When zinc-blende ZnTe is calculated with MACE-MPA-0 (machine-learned potential), the mean atomic volume is 29.9 Å³/atom. Measurements on ZnTe (F-43m) find a volume of 28.22 Å³/atom (diffraction). When Ga1 La2 S6 Ti1 (No. 225) is calculated with DFT (PBEsol), the mean atomic volume is 20.4 Å³/atom. When N1 Nb1 O1 (No. 109) ([110] axis strained uniaxially by -1%) is calculated with DFT (PBEsol), the mean atomic volume is 13.0 Å³/atom. In experiments on unstrained N1 Nb1 O1 (P21/c), the volume is 10.65 Å³/atom (diffraction). We ran GFN1-xTB (tight binding) on 14H-SiC (P3m1) (at 5 GPa) and found that its effective mass of electrons is 0.64 m0. Experiment gives SiC (α, wurtzite, P63mc) at ambient pressure an electron mass of 0.6 m_e.